Calculated properties

According to DFT (LDA), rhombohedral Cu-Zn compound Cu₃Zn (112̄0) [R3̄m] (t_film = 6.4 Å) has a calculated band gap of 0.00 eV.

At the PBE+D3(BJ) level, a nanosheet of trigonal H₂CdO₂ [P3̄m1] (2L) shows a calculated band gap of 1.99 eV. Experimentally, H2CdO2 (P-3m1) has a band gap of 4.45 eV (nanostructure, 40 nm, optical absorption).